GW (G0W0 from PBEsol) predicts that cubic STO (space group Pm-3m, cubic) has a calculated smallest direct gap of 3.800 eV. Experimentally, it has a smallest direct gap of 3.75 eV (perovskite, ellipsometry).
GGA-PBEsol gives FeNiTe2 (space group P-3m1, trigonal) ((10-10) in-plane biaxial strain of -4.5%, no out-of-plane cell relaxation) a mean distance to the nearest neighbour of 2.489 Å, a shortest distance from Ni to its first shell of neighbours of 2.489 Å and a longest distance from Ni to its first shell of neighbours of 2.570 Å.
LDA predicts that a sheet of W2Se3Te (+0.8% biaxial strain in its plane) has an electron effective mass of 0.30 m_e.
GGA-PBEsol predicts that SrC2N2S2 (space group C2/c) (remark: doubtful) has a hole mass (harmonic mean over directions) of 1.521 m_e.
SevenNet-0 (machine-learned potential) gives Zr2WHfSi4 (space group Pm, monoclinic) a bulk modulus of 159 GPa.
MEAM (force field) predicts that B11 ZrAg (space group P4/nmm, tetragonal) has a volume of 20.0 Å³/atom. Experiment gives it a volume of 19.85 Å³/atom (diffraction).
GGA-PBE predicts that Sr2AlSbO6 (space group Fm-3m, cubic) (+2.25% uniaxial strain parallel to [110]) has an electron effective mass of 0.27 m_e.
PET-OMat-S (machine-learned potential) predicts that TiHf2TaO8 (space group Pmmm, orthorhombic) has a volume of 12.1 Å³/atom.
PBE+D3 gives a 2D form of Cd2PCl (+1.6% in-plane uniaxial strain perpendicular to the shortest lattice vector) (remark: doubtful) an ionization potential of 4.45 eV.
PET-OMAD-S (machine-learned potential) predicts that Ba2SnTiO6 (space group Fm-3m, cubic) has a volume of 13.3 Å³/atom.
GGA-PBEsol gives Li2CdSn (space group P-6m2) a density of states within about 0.2 eV of the Fermi level of 0.460 states/eV per atom and a mean Fermi velocity of 8.835 10⁵ m/s.
GGA-PBEsol gives CuNi3Zn4 (space group I4/mmm, tetragonal) ((001) biaxial strain, ε = +1.6%) a calculated band gap of 0.00 eV.
LDA predicts that Ca2LaRuO6 (space group R-3) has a largest spin moment on one atom of 1.718 μB.
PET-MAD-S 1.6 (machine-learned potential) gives fcc tin (-1.2% uniaxial strain parallel to [111]) an energy relative to the unstrained cell of 0.462 meV/atom and a uniaxial stress, positive in tension of -0.401 GPa.
GGA-PBEsol predicts that RuO2 (space group P42/mnm) has a lattice constant a of 4.466 Å, a lattice constant c of 3.092 Å, a density of 7.166 g/cm³, a mean distance to the nearest neighbour of 1.933 Å, a shortest distance from O to its first shell of neighbours of 1.933 Å and a longest distance from O to its first shell of neighbours of 1.972 Å. In experiments on RuO2 (P42/mnm), a = 4.51, c = 3.11 Å (tetragonal) and the density is 7 g/cm³.
GGA-PBEsol gives La2FeAlO6 (space group C2/m, monoclinic) a formation energy of -2.94 eV/atom.
LDA gives ZnSiO3 (zinc metasilicate) (space group Ibam, orthorhombic) an electron effective mass of 0.45 m_e.
GGA-PBEsol gives LiTaO3 (lithium tantalate) (space group R-3c, rhombohedral) ((0001) biaxial strain, ε = +1.5%) a calculated band gap of 3.17 eV. In experiments on unstrained LiTaO3 (R3c), the band gap is 4.7 eV.
PET-OMAD-S (machine-learned potential) predicts that Zn3Bi2 (space group Pn-3m, cubic) has a formation energy of 0.29 eV/atom.
GGA-PBEsol predicts that B3 aluminum arsenide ((110) biaxial strain, ε = -1.5%) has a static dielectric constant of 11.4. In the lab, unstrained AlAs (zincblende, F-43m) shows a static permittivity of 10.1 (298 K).
SevenNet-0 (machine-learned potential) gives Sr3ZrTi2O9 (space group P-3m1, trigonal) (+1.5% uniaxial strain parallel to [0001]) an energy relative to the unstrained cell of 1.665 meV/atom and a uniaxial stress, positive in tension of 2.766 GPa.
GGA-PBEsol predicts that L10 iron platinum (space group P4/mmm, tetragonal) has an elastic constant C12 of 89.20 GPa, an elastic constant C13 of 172.6 GPa, an elastic constant C33 of 346.7 GPa, an elastic constant C44 of 129.4 GPa, a largest spin moment on one atom of 2.855 μB and a Poisson's ratio (Hill average) of 0.296. In experiments on it, the ordered moment is 2.8 μB (for Fe, by neutron diffraction, on a bulk sample).
GGA-PBEsol gives MgTiInC (space group P-6m2) (on the lattice of MgZrInC) a density of states within about 0.2 eV of the Fermi level of 0.362 states/eV per atom.
CHGNet 0.3.0 (machine-learned potential) predicts that Sr2HfSnO6 (space group P4/mmm) (at 4.5 GPa) has a volume of 13.7 Å³/atom.
r²SCAN gives a 2D form of Ba5SnO6 (remark: doubtful) an ionization potential of 1.41 eV.
PBE+U gives Na7Co3V2O12 (space group C2, monoclinic) a lattice constant a of 5.236 Å, a lattice constant b of 9.376 Å, a lattice constant c of 10.91 Å and a β of the conventional cell of 99.90 °.
r²SCAN gives CoNi3GeSi3 (space group Pm) (+3% biaxial strain in the (010) plane, other dimensions held) a density of states within about 0.2 eV of the Fermi level of 0.298 states/eV per atom, an energy relative to the unstrained cell of 24.01 meV/atom and a mean in-plane stress, positive in tension of 9.889 GPa.
GGA-PBE predicts that GeTi2O6 (space group C2, monoclinic) (remark: doubtful) has a formation energy of -2.55 eV/atom.
SevenNet-0 (machine-learned potential) gives W3NbGeSi7 (space group Imm2, orthorhombic) a volume of 14.3 Å³/atom.
GGA-PBE gives PdAg3Au2Sn2 (space group Pm) a volume of 18.8 Å³/atom.
rev-vdW-DF2 predicts that NaAgCl2 (space group P4/mmm, tetragonal) has a formation energy of -1.25 eV/atom.
HSEsol predicts that a sheet of BiScS3 has an ionization potential of 7.00 eV.